{"formula": "tetragonal CoCuO₄", "sg": "I4₁md", "xc": "DFT (LDA)", "remark": "doubtful: it includes the strain energy of another functional's geometry", "energy of formation [eV/atom]": -0.9}
{"formula": "Fe7Ni3", "sg": "C2/m", "case": "+2% uniaxial strain along [001]", "xc": "HISS", "remark": "doubtful: the cells may be in different spin or electronic states, so their differences needn't come from the stated change", "density of states within about 0.2 eV of the Fermi level [states/eV per atom]": 0.265, "spin polarisation near the Fermi level [%]": -27.85, "largest spin moment on one atom [μB]": 3.263}
{"formula": "cubic lanthanum stannate", "sg": "Fd3̄m", "xc": "DFT-r2SCAN", "volume [Å³/atom]": 14}
{"formula": "orthorhombic CdZn₄S₂Se₃", "sg": "Imm2", "xc": "DFT-HSE06", "energy of formation [eV/atom]": -0.9}
{"formula": "tetragonal Y₂BiO₂", "sg": "I4/mmm", "case": "+3.6% uniaxial strain parallel to [100]", "xc": "DFT-r2SCAN", "volume [Å³/atom]": 20}
{"formula": "distorted 1T-niobium ditelluride", "case": "+2.25% strain along the [010] axis, no transverse cell relaxation", "xc": "DFT-r2SCAN", "density of states within about 0.2 eV of the Fermi level [states/eV per atom]": 0.422, "energy relative to the unstrained cell [meV/atom]": 3.443, "uniaxial stress, positive in tension [GPa]": 1.876}
{"formula": "orthorhombic AuS₂I", "sg": "C222₁", "xc": "SCAN+rVV10", "theoretical band gap [eV]": 0.8}
{"formula": "tetragonal CsAuBr₂", "sg": "P4/nmm", "xc": "optB88-vdW", "volume [Å³/atom]": 35}
{"formula": "cubic CrMn₂Co", "sg": "Fm3̄m", "case": "under biaxial strain of +0.8% in the (110) plane", "xc": "DFT-PBEsol", "remark": "doubtful", "net moment [μB/atom]": 1.2}
{"formula": "L10 VRh", "case": "-1% uniaxial strain parallel to [100]", "xc": "PBEsol+DMFT", "largest lasting moment of a d shell in the paramagnet [μB]": 0.369, "largest instantaneous moment of a d shell [μB]": 1.915, "mass enhancement of the quasiparticles": 1.359}
{"formula": "B1 rubidium fluoride", "case": "+2% uniaxial strain parallel to [001]", "measured": "unstrained RbF (Fm-3m): volume = 22.43 Å³/atom (diffraction)", "xc": "DFT-PBEsol", "volume [Å³/atom]": 22}
{"formula": "tetragonal Ni₈B₃C", "sg": "P422", "case": "under biaxial strain of +2.4% in the (110) plane", "xc": "SevenNet-l3i5 (machine-learned potential)", "energy relative to the unstrained cell [meV/atom]": 11.15, "mean in-plane stress, positive in tension [GPa]": 8.169}
{"formula": "rhombohedral HgMg₃S₃Te", "sg": "R3m", "xc": "DFT-HSE06", "theoretical band gap [eV]": 1.0}
{"formula": "Mg3NbAu4", "sg": "P4/mmm", "xc": "BLYP", "volume [Å³/atom]": 19}
{"formula": "KLiCrO4", "sg": "I-4", "xc": "DFT-HSE06", "energy of formation [eV/atom]": -1.9}
{"formula": "monoclinic Lu₂Cr₂C₃", "sg": "C2/m", "case": "under biaxial strain of +0.8% in the (100) plane", "xc": "DFT-r2SCAN", "remark": "doubtful: the average over energy may be far from the value at the Fermi level itself, and can even change the other way", "density of states within about 0.2 eV of the Fermi level [states/eV per atom]": 0.573}